{"compound": "filled skutterudite PrRu4P12", "method": "BEEF-vdW", "incompressibility [GPa]": 156, "lab value": "bulk modulus = 207 GPa (give or take 12, at room temperature, by x-ray diffraction under pressure, on a powder)"}